Computed values

Crystal & Symmetry & Case & Method & Remark & Result & experiment \\
\hline
CsCuTiSe$_{3}$ & Cmcm, no. 63 & - & r²SCAN+rVV10 & - & net moment 0.00 μB per atom & - \\
MoNBr$_{2}$ & Ama2, no. 40 & - & r²SCAN+rVV10 & - & density 4.78 g/cm³; energy above competing phases 166 meV/atom; cohesive energy 3.91 eV/atom & - \\
GeSi2H & P-3m1 & - & HSE06 & - & calculated least direct gap 1.32 eV & - \\
Mn$_{2}$Ge$_{3}$O$_{8}$ & C2/m, no. 12 & - & r²SCAN+U+rVV10 & - & volume 10.6 Å³ per atom & - \\
BaMgSnS4 & I-4 & - & PBE & - & volume 28.8 Å³ per atom & - \\
YZr$_{2}$B$_{3}$ & Cmcm, no. 63 & - & r²SCAN & - & density 5.65 g/cm³; cohesive energy 6.39 eV/atom & - \\
AgBiSn2Se4 & C2/m & - & HSE06 & - & calculated band gap 0.32 eV & - \\
TaVN$_{3}$ & Cmcm, no. 63 & - & r²SCAN & - & volume 9.4 Å³ per atom & - \\
PSCl$_{3}$ & P6$_{3}$mc, no. 186 & - & r²SCAN+D4 & - & density 1.86 g/cm³; energy above competing phases 17 meV/atom & - \\
Rb3U4O13 & Cmcm & - & r²SCAN+U & - & net moment 0.05 μB per atom & - \\
GdAcIr3Ga & R3m & - & r²SCAN & the magnetic order is undecided & net moment 1.18 μB per atom & - \\
ThI2Br2 & I-4 & - & r²SCAN+rVV10 & - & net moment 0.00 μB per atom & - \\
Y2TcS4 & Cmc21 & double counting: following, kelvin: 600 & PBEsol+DMFT at 600 K, paramagnetic & - & gap of the paramagnet by DMFT 0.0 eV; mass enhancement by DMFT 1.7; electronic heat capacity coefficient γ by DMFT, per formula unit 29.7 mJ/(mol K²); paramagnet's largest lasting local moment along one axis by DMFT 0.7 μB; largest instantaneous local moment along one axis by DMFT 1.62 μB & - \\
Rb$_{3}$VSe$_{4}$ & I$\bar{4}$3m, no. 217 & - & r²SCAN+rVV10 & - & net moment 0.00 μB per atom & - \\
MnFeCo2 & P4/mmm & - & r²SCAN & - & energy of formation -0.20 eV per atom & - \\
NiAs-type TiTe & P63/mmc & double counting: fixed, kelvin: 600 & PBEsol+DMFT at 600 K with a fixed double counting, paramagnetic & - & paramagnet's gap by DMFT 0.0 eV; mass enhancement by DMFT 1.5; electronic heat capacity coefficient γ by DMFT, per formula unit 6.5 mJ/(mol K²); paramagnet's largest lasting local moment along one axis by DMFT 0.4 μB; largest instantaneous local moment along one axis by DMFT 1.77 μB & - \\
ScBC$_{3}$ & Pbam, no. 55 & - & PBE & - & calculated band gap 0.00 eV & - \\
B2 HfPt & Pm-3m & - & r²SCAN & - & volume 18.2 Å³ per atom & volume 16.85 Å³/atom (diffraction) \\
Cs5AuBi2 & I4/mcm & - & r²SCAN+rVV10 & - & shear modulus 5 GPa; Young's modulus 14 GPa & - \\
zircon-type CeVO$_{4}$ & - & - & r²SCAN+U & - & bulk modulus 114 GPa & bulk modulus 118.9 GPa (zircon, high-pressure powder XRD) \\
Sr$_{3}$LaNi$_{2}$O$_{8}$ & Amm2, no. 38 & - & r²SCAN & the magnetic order is undecided & largest atomic moment 0.64 μB; magnetisation 0.07 T; size of the spin polarisation at Fermi level 97 %; lead of parallel spins over the best other order 0.0 meV per magnetic atom & - \\
Hg$_{2}$MnTeO$_{6}$ & R$\bar{3}$, no. 148 & - & HSE06 & - & volume 12.4 Å³ per atom & - \\
CoV$_{2}$O$_{6}$ & C2/m, no. 12 & - & PBE & - & largest atomic moment 2.34 μB; magnetisation 0.29 T; lead of parallel spins over the best other order 0.0 meV per magnetic atom & ordered moment 4.77 μB (for Co, 4 K, neutron powder diffraction), saturation moment per atom 0.5 μB (powder, in a saturating field, 2 K, SQUID-VSM) \\
BaPdS$_{3}$ & P6$_{3}$/mmc, no. 194 & - & optB86b-vdW & - & density 5.00 g/cm³; energy above competing phases 86 meV/atom & - \\
LaFe3Ge & Cm & - & r²SCAN & the magnetic order is undecided & net moment 1.47 μB per atom & - \\
Mn$_{3}$RhC & Pm$\bar{3}$m, no. 221 & - & r²SCAN & - & largest atomic moment 2.98 μB; magnetisation 0.00 T; size of the spin polarisation at Fermi level 0.0 %; lead of parallel spins over the best other order -178 meV per magnetic atom & - \\
LiSnF3 & R3m & - & DD-r²SCANH with spin-orbit coupling & - & excess of the least direct gap over the band gap by DD-r2SCANH 0.32 eV & - \\
Zr$_{3}$Ir$_{2}$Al & Fd$\bar{3}$m, no. 227 & - & PBEsol, at 300 K with vibrations & - & volume at 300 K with vibrations by PBEsol 18.03 Å³ per atom & - \\
K$_{2}$PdSe$_{2}$ & Immm, no. 71 & - & optB86b-vdW & - & density 4.27 g/cm³; energy above competing phases -60 meV/atom & - \\
Sr4La3Sb4Cl6 & R-3m & - & r²SCAN & - & energy of formation -2.14 eV per atom & - \\
ordered Na$_{0.75}$Li$_{0.25}$O & P$\bar{6}$m2, no. 187 & - & r²SCAN & - & calculated band gap 2.35 eV & - \\
BaAgP & P63/mmc & - & a learned potential, quasi-harmonic to first order, on a structure that the potential relaxed and DFT didn't & - & thermal expansion along c at 300 K by a learned potential 16.4 10⁻⁶/K & - \\